Task: estimate the HSEsol result for laitakarite (Bi4Se3) (No. 166) (+2.4% uniaxial strain along [0001], other dimensions held).
Answer: computed electronic band gap 0.0 eV

Measurements on C9H6FeO8 (P-1) find a volume of 11.81 Å³/atom (100 K, diffraction).
Q: What does PET-MAD-S 1.6+D3(BJ) (machine-learned potential) give for C9H6FeO8 (P-1)?
A: The cell volume per atom is 11 Å3/atom.

Q: What does vdW-DF2 give for AgRu intermetallic (No. 123)?
A: The formation enthalpy is 0.6 eV per atom.

Task: estimate the PBEsol+U+SOC result for vanadium disulfide (VS2) (No. 205) (spins up-up-down-down).
Answer: maximum atom-resolved spin moment 2.445 Bohr magnetons, magnitude of the largest atomic orbital magnetic moment 0.034 Bohr magnetons and relative energy (FM start = 0) 83.04 meV per V atom

Q: What does WC give for Ta5WMo6 intermetallic (No. 71)?
A: The D(E) averaged from about 0.4 eV below to about 0.4 eV above E_F is 0.618 states/eV per atom.

Q: What does MACE-MPA-0 (machine-learned potential) give for Ga8N3As4Sb (P3m1)?
A: The min. optical phonon freq. at Γ (imag. as negative) is 26.39 cm^-1.

Q: What does PET-OMat-S (machine-learned potential) give for WAu3Ni (C2/c)?
A: The cell volume per atom is 16 Å3/atom.

Q: What does rSCAN give for CdSb2S4 (No. 166)?
A: The harmonic average of the effective mass of holes over crystal directions is 1.247 m_0.

Task: estimate the r²SCAN+D3(BJ) result for Ga4Se3S (No. 186) (-2.4% uniaxial strain along [1-100]).
Answer: cell volume per atom 23 Å3/atom

Task: estimate the DFT-HSE06 result for MoAsP (P2/c).
Answer: computed electronic band gap 0.0 eV

Task: estimate the DFT-HSE06 result for Zr4Pt4SnGeSi2 (Pm) (+2.4% uniaxial strain along [001]).
Answer: computed electronic band gap 1.4 eV

Task: estimate the DFT-r2SCAN result for ScGe3S6H3 (No. 160).
Answer: cell volume per atom 25 Å3/atom

Task: estimate the DFT-PBEsol result for La2Ir3GaSi4 (lanthanum iridium gallium silicide) (No. 115) (at 6 GPa).
Answer: cell volume per atom 17 Å3/atom

Task: estimate the N12-SX result for MoP2 (P6/mmm) (remark: doubtful).
Answer: average electron speed at the Fermi level 7.391 10⁵ m/s

Task: estimate the r²SCAN+D3(BJ) result for C6H16B2Cl4N2 (No. 2) (+4.5% biaxial strain in the (001) plane, other dimensions held) (remark: doubtful).
Answer: harmonic average of the effective mass of holes over crystal directions 4.287 m_0

Task: estimate the DFT-HSE06 result for Hf7Te (hafnium telluride) (No. 225).
Answer: computed electronic band gap 0.0 eV